Computed values

LuMo6S8 (R-3) / LAK (remark: doubtful) / N(E) within ~0.4 eV of E$_F$: 0.267 states/eV per atom
Ga$_3$InP$_4$ (Cm), +3.6% equibiaxial strain in (100), other strain components zero / GFN1-xTB (tight binding) / energy relative to the unstrained structure: 29.04 meV atom⁻¹ / mean in-plane stress (negative in compression): 5.132 GPa
B$_2$GaInN$_4$ (P4/mmm) / DFT-LDA / N(E) within ~0.2 eV of E$_F$: 0.092 states/eV per atom
KAs4O6I (P6/mmm) / HSE06@PBE / calculated direct gap E$_g$,dir: 3.872 eV
SrCeO3 (P3m1) / GGA-PBE / calculated band gap: 1.85 eV
B2 LaMg (Pm$\bar{3}$m), -3% equibiaxial strain in (001), other strain components zero / GGA-PBE (remark: without LO-TO splitting) / top zone-centre optical mode: 211 cm-1
HgLa$_4$Se$_8$Zn (I$\bar{4}$) / PET-OMat-S (machine-learned potential) / cell volume per atom: 32.4 A^3/atom
Ge$_7$Sn (Cm) / GGA-PBE (remark: doubtful: it includes the strain energy of another functional's geometry) / formation energy from the elements: 0.06 eV/atom
HfSi$_4$Ta$_2$Ti (Pmmm) / GGA-PBEsol / cell volume per atom: 15.5 A^3/atom
GaGe$_2$SbTe$_5$ (P3m1), +1.6% equibiaxial strain in (0001), other strain components zero / r²SCAN / N(E) within ~0.2 eV of E$_F$: 0.220 states/eV per atom
HfN$_4$Zr$_3$ (C2/m), under uniaxial strain of -2% in the [100] direction / GGA-PBE / cell volume per atom: 11.9 A^3/atom
AlInO$_3$ (R$\bar{3}$) / PBEsol0 / calculated band gap: 4.97 eV
L11 CuPt (R$\bar{3}$m) / r²SCAN / N(E) within ~0.2 eV of E$_F$: 0.402 states/eV per atom / average electron speed at the Fermi level: 7.917 10⁵ m/s
AsIn$_3$NP (P3m1) / GGA-PBE / N(E) within ~0.2 eV of E$_F$: 0.127 states/eV per atom
AlIn$_3$N$_4$ (P$\bar{4}$3m) / GGA-PBEsol / cell volume per atom: 14.1 A^3/atom
hcp Co (P63/mmc) / GGA-PBE / N(E) within ~0.2 eV of E$_F$: 0.888 states/eV per atom / average electron speed at the Fermi level: 3.621 10⁵ m/s / spin polarisation of the electronic states near the Fermi level: -66.26 % / maximum local spin moment: 1.683 μ_B; vs observed: ordered moment = 1.71 μB (powder, for Co)
C$_2$NbSi (P6$_3$mc) / PET-OMAD-S (machine-learned potential) / elastic modulus C$_{44}$: 43.20 GPa / isotropic Poisson ratio (VRH): 0.326 / longitudinal wave velocity of the polycrystalline aggregate: 7.741 km/s / transverse elastic wave velocity in the polycrystal: 3.935 km/s / Debye temperature (elastic): 570.5 K
Mo2SSe2Te (P3m1), +0.5% biaxial strain in the (0001) plane / WC / effective mass of electrons: 0.68 mₑ
Fe$_5$O$_8$Zn (F$\bar{4}$3m), under uniaxial strain of +1.2% in the [110] direction / GGA-PBE / spin polarisation of the electronic states near the Fermi level: -41.91 % / maximum local spin moment: 3.820 μ_B / energy relative to the unstrained structure: 0.720 meV atom⁻¹ / tension-positive uniaxial stress: 1.915 GPa
Pb$_7$S$_4$Se$_3$ (R$\bar{3}$m), R$\bar{3}$m ordering, 43% unlike pairs / DFT-LDA / energy relative to the R$\bar{3}$m ordering with 29% unlike pairs: -0.071 meV atom⁻¹
CaCrKO$_3$ (Cmce) / r²SCAN / maximum local spin moment: 2.690 μ_B
SnTe$_2$Zn (Pmn2$_1$) / LAK / effective mass of electrons: 0.16 mₑ
InGa3Te4 (P3m1) / HSE06+D3(BJ) / calculated band gap: 0.81 eV
rock-salt AgF (Fm-3m), -0.5% biaxial strain in the (110) plane / DFT-LDA (remark: doubtful) / N(E) within ~0.2 eV of E$_F$: 0.268 states/eV per atom